{"formula": "zirconium disulfide", "sg": "R-3m", "case": "+2% biaxial strain in the (0001) plane", "xc": "HSE06+D3(BJ)", "theoretical electronic band gap [eV]": 1.69, "measured": "unstrained ZrS2 (P-3m1): band gap 1.82 eV"}
{"formula": "YAg4In", "sg": "F-43m", "xc": "PBEsol", "polycrystalline longitudinal sound velocity [km s⁻¹]": 4.176, "S-wave velocity of the polycrystalline material [km s⁻¹]": 2.194, "Debye temperature Θ_D from the average sound velocity [K]": 271.9}
{"formula": "barium oxide (BaO3)", "sg": "Aea2", "xc": "r²SCAN+D3(BJ)", "cell volume per atom [Å^3/atom]": 16.5}
{"formula": "Ag2CdSiSe2S2", "sg": "Pc", "xc": "r2SCAN", "direction-averaged hole mass m_h (harmonic mean) [m₀]": 0.870, "Γ-point frequency of the computational cell's topmost phonon branch [cm^-1]": 504.3, "formation energy referenced to the Pmn21 phases of Ag2CdSiS4 and Ag2CdSiSe4 [meV per atom]": 0.883}
{"formula": "Ru-Cu-Zn compound Ru2CuZn", "sg": "P4mm", "xc": "PBEsol", "density of states N(E) averaged over approximately E_F ± 0.2 eV [states/eV per atom]": 0.493, "mean carrier speed at the Fermi energy [10⁵ m/s]": 4.468, "G_Hill [GPa]": 107.9, "modulus of elasticity (Hill average) [GPa]": 276.7, "C11 [GPa]": 384.6, "C12 [GPa]": 111.5}
{"formula": "AgSn", "sg": "Pmma", "case": "on the lattice of AgAl", "xc": "PBEsol", "density of states N(E) averaged over approximately E_F ± 0.2 eV [states/eV per atom]": 0.315, "mean carrier speed at the Fermi energy [10⁵ m/s]": 10.62, "direction-averaged ω_p [eV]": 9.090, "bulk resistivity × MFP, directional mean [10⁻¹⁶ Ω m²]": 8.041}
{"formula": "ordered CdSe0.2Te0.8", "sg": "R3m", "case": "-2% biaxial strain in the (0001) plane", "xc": "HSE06", "theoretical electronic band gap [eV]": 1.19, "measured": "unstrained CdSe0.2Te0.8 (alloy, F-43m): band gap 1.43 eV (photoluminescence)"}
{"formula": "Y2AsO2", "sg": "I4/mmm", "xc": "LDA", "density of states N(E) averaged over approximately E_F ± 0.2 eV [states/eV per atom]": 0.154}
{"formula": "Rh4SbAs3Se4", "sg": "R3", "xc": "r²SCAN+SOC", "formation energy [eV/atom]": -0.64}
{"formula": "BSi2As", "sg": "I-42d", "case": "-0.5% biaxial strain in the (100) plane", "xc": "r2SCAN", "remark": "without LO-TO splitting", "highest-frequency Γ mode without LO–TO splitting [cm^-1]": 761}
{"formula": "Zn2Sb2O7", "sg": "C2/m", "xc": "r2SCAN", "conduction-band effective mass [m₀]": 0.29}
{"formula": "strontium carbide (SrC6)", "sg": "R-3m", "xc": "HSE06", "K_0 [GPa]": 146}